Computed values

In the lab, Te (P3221) shows a volume of 33.99 Å³/atom (diffraction). At the PBE+D3(BJ) level, t-tellurium shows an atomic volume of 32.1 A^3/atom.